{"compound": "RbAgH2Br4", "space_group": "I222", "method": "MN12-SX", "calculated E_g (direct) [eV]": 3.842}
{"compound": "ordered FeAl1.5Ga0.5", "space_group": "C2", "system": "(001) biaxial strain, ε = -1%", "method": "HSE06", "calculated E_g (direct) [eV]": 1.163, "strain-induced change in total energy [meV atom⁻¹]": 2.738, "average in-plane stress (tensile positive) [GPa]": -3.615}
{"compound": "ordered Sn0.25Si0.75", "space_group": "Cm", "system": "(001) biaxial strain, ε = +1.5%", "method": "mBJ", "calculated E_g (direct) [eV]": 1.099}
{"compound": "Sr2Ge", "space_group": "Fm-3m", "method": "HSE06", "calculated E_g (direct) [eV]": 0.781, "hole conductivity effective mass (directional harmonic mean) [m_0]": 0.566}
{"compound": "ScInGa2N4", "space_group": "P2/m", "system": "+2% uniaxial strain parallel to [001]", "method": "optB88-vdW", "calculated E_g (direct) [eV]": 0.718}
{"compound": "CuAu-ordered copper indium sulfide", "experiment": "CuInS2 (tetragonal, I-42d): band gap 1.5 eV (direct)", "method": "rSCAN", "calculated E_g (direct) [eV]": 0.311}
{"compound": "Ba3GeSn2O9", "space_group": "P-3m1", "system": "keeping the Ba3PbSn2O9 lattice", "method": "HSE06", "remark": "doubtful", "calculated E_g (direct) [eV]": 1.111}
{"compound": "HfPt4S10", "space_group": "C2/m", "system": "on the lattice of HfSn4S10", "method": "GW (G0W0 from r2SCAN)", "calculated E_g (direct) [eV]": 2.046}
{"compound": "InAl2As2Bi", "space_group": "Pm", "system": "on the lattice of InAl2As2Sb", "method": "r2SCAN0", "calculated E_g (direct) [eV]": 1.126}
{"compound": "ordered Sn0.75Ge0.25O2", "space_group": "P-4m2", "system": "(110) biaxial strain, ε = +2%", "method": "DD-PBE0", "calculated E_g (direct) [eV]": 3.866}
{"compound": "BaCdH2O2At2", "space_group": "Cm", "method": "DSH", "calculated E_g (direct) [eV]": 4.086}
{"compound": "zincblende aluminum antimonide", "system": "under +1.5% shear between [110] and [001]", "experiment": "unstrained AlSb (F-43m): smallest direct gap 2.22 eV", "method": "LDA", "calculated E_g (direct) [eV]": 1.447}